{"formula": "trigonal Sc₃Be₄Ge₂", "sg": "No. 164", "xc": "r²SCAN", "volume [A^3/atom]": 14.8}
{"formula": "triclinic SrPb₂(PF₆)F₅", "sg": "No. 1", "xc": "r2SCAN+rVV10", "volume [A^3/atom]": 14.3}
{"formula": "tetragonal LiBe₂AlTe₄", "sg": "No. 121", "xc": "r2SCAN+rVV10", "volume [A^3/atom]": 25.6}
{"formula": "tetragonal NiPdTe", "sg": "No. 129", "xc": "r2SCAN+rVV10", "volume [A^3/atom]": 16.6}
{"formula": "orthorhombic KLaTc₂O₆", "sg": "No. 51", "xc": "r²SCAN", "volume [A^3/atom]": 12.4}
{"formula": "tetragonal ScHfPt₂In", "sg": "No. 136", "xc": "r²SCAN", "volume [A^3/atom]": 19.1}
{"formula": "cubic Ti₂Si", "sg": "No. 225", "xc": "GGA-PBE", "volume [A^3/atom]": 17.7}
{"formula": "rhombohedral Sc₂FeCo₃", "sg": "No. 166", "xc": "r²SCAN", "volume [A^3/atom]": 13.9}
{"formula": "NaNiInF6", "sg": "P42nm", "xc": "r2SCAN+U", "volume [A^3/atom]": 12.9}
{"formula": "HIO3", "sg": "P212121", "experiment": "volume 12.59 Å³/atom (diffraction)", "xc": "r2SCAN+D4", "volume [A^3/atom]": 12.2}
{"formula": "forsterite (Mg2SiO4)", "sg": "Pnma", "experiment": "volume 10.37 Å³/atom (diffraction)", "xc": "r²SCAN", "volume [A^3/atom]": 10.3}
{"formula": "orthorhombic BaCuVSe₄", "sg": "No. 40", "xc": "r2SCAN+rVV10", "volume [A^3/atom]": 27.2}
{"formula": "Tl2Mg2Pt3Se6", "sg": "R-3m", "xc": "r2SCAN+rVV10", "volume [A^3/atom]": 23.1}
{"formula": "hexagonal TiCuSn", "sg": "No. 186", "xc": "GGA-PBE", "volume [A^3/atom]": 17.1}
{"formula": "Eu8O9Br2", "sg": "P-3m1", "xc": "GGA-PBE", "volume [A^3/atom]": 19.0}
{"formula": "tetragonal LiBeAs", "sg": "No. 129", "experiment": "volume 14.57 Å³/atom (diffraction)", "xc": "r2SCAN+rVV10", "volume [A^3/atom]": 14.3}